| formula | symmetry | system | method | result | experimental value |
|---|---|---|---|---|---|
| tetragonal PbZn2Se4 | I-42m | - | HSE06 | calculated minimum direct band gap 0.352 eV | - |
| CBr4 | I-42m | - | GW (G₀W₀@HSE06) | absorption edge at α = 10 μm⁻¹ 6.947 eV; 589 nm reflectivity 7.064 %; index of refraction n for 589 nm light 1.724; k at 589 nm 0.000; index of refraction n for 193 nm light 2.021; k at 193 nm 0.001 | CBr4 (monoclinic, C2/c): refractive index 1.726 (at 589 nm, greatest principal value) |
| monoclinic Ni2WTiSi2 | P21/m | under 2.5 GPa pressure | PBEsol | average volume per atom 12.5 Å³/atom | - |
| tetragonal Zn4CoHf5 | P4/mmm | - | PBEsol | heat of formation -0.24 eV atom⁻¹ | - |
| trigonal PtIrBaSe6 | P312 | - | optB88-vdW | average DOS within approximately ±0.2 eV of the Fermi level 0.866 states/eV per atom | - |
| orthorhombic Hg3BeSTe3 | Pmm2 | - | r2SCAN | 589 nm reflectivity 37.98 %; index of refraction n for 589 nm light 3.685; k at 589 nm 1.347; index of refraction n for 193 nm light 1.706; k at 193 nm 2.261 | - |
| cubic CuV7 | Im-3m | - | PET-OMAD-S (machine-learned potential) | heat of formation 0.05 eV atom⁻¹ | - |
| tetragonal Ir2Ru4Ti3Hf3 | P4/mmm | - | r2SCAN | average DOS within approximately ±0.4 eV of the Fermi level 0.672 states/eV per atom | - |
| trigonal Al2TeO6 | P-31m | +1.5% (11-20) biaxial strain | HSE06 | perpendicular strain ε⊥ along the (11-20) normal -0.939 % | - |
| BaMgF2 | R-3m | - | PBEsol | average volume per atom 23.0 Å³/atom | - |
| triclinic C10H6Cl2AuI4N2 | P-1 | -2% (001) biaxial strain | r2SCAN+D3(BJ) | length of lattice vector a 6.580 Å; b-axis lattice constant 8.416 Å; c lattice constant 8.983 Å; crystal density 3.513 g/cm^3; nearest-neighbor distance averaged over all atoms 1.465 Å; d_min(H–first shell) 1.080 Å | - |
| tetragonal ZrSeS | P-4m2 | uniaxial strain ε = +0.5% along [100] | GFN1-xTB (tight binding) | calculated E_gap 0.49 eV | unstrained ZrSeS (alloy, P-3m1): band gap 1.32 eV (optical absorption) |
| K2TiBr4I2 | C2/m | - | DD-r2SCANH | calculated E_gap 3.23 eV | - |
| cubic ScSb | P213 | - | M06-SX | average volume per atom 23.6 Å³/atom | ScSb (Fm-3m): volume 24.87 Å³/atom (diffraction) |
| rhombohedral Na3SbF6 | R3 | - | PBEsol | electron band mass 1.18 m₀ | - |
| monoclinic Gd2Si2O7 | C2/m | - | LDA+U | largest atomic spin magnetic moment 6.859 μB | - |
| rhombohedral Ir4AgPt2Ru | R-3m | lattice parameters set to RuPt2AgCu4 values | PBEsol+DMFT | maximum long-time d-shell magnetic moment in the paramagnetic phase 0.952 μB; instantaneous d-shell moment (maximum over sites) 1.748 μB | - |
| trigonal In3N2Sb | P31m | uniaxially strained by +2% along [0001], zero transverse strain | vdW-DF-C09 | average DOS within approximately ±0.4 eV of the Fermi level 0.228 states/eV per atom | - |
| monoclinic Al2IBr | C2/m | - | PET-OMAD-S+D3(BJ) (machine-learned potential) | bulk elastic modulus 17 GPa | - |
| La5Y3Sb8 | R-3m | +1.5% biaxial strain in the (0001) plane | r2SCAN | elastic strain energy 4.242 meV atom⁻¹; mean in-plane stress σ∥ (positive = tensile) 1.370 GPa | - |
| ZrW2CrN2 | P4mm | - | OFR2 | average DOS within approximately ±0.2 eV of the Fermi level 0.372 states/eV per atom | - |
| orthorhombic C4H6I2N2Zn | Cmcm | under 4 GPa pressure | r2SCAN+D3(BJ) | softest optical mode frequency at q = 0 (negative if unstable) -261.1 cm^-1 | - |
| monoclinic NbOBrI2 | C2/m | under 1 GPa pressure | vdW-DF3-opt1 | calculated minimum direct band gap 0.719 eV | - |
| orthorhombic Pd2As | Cmc21 | -2.4% (001) biaxial strain | PBEsol | average volume per atom 14.8 Å³/atom | unstrained Pd2As (Cmc21): volume 14.98 Å³/atom (diffraction) |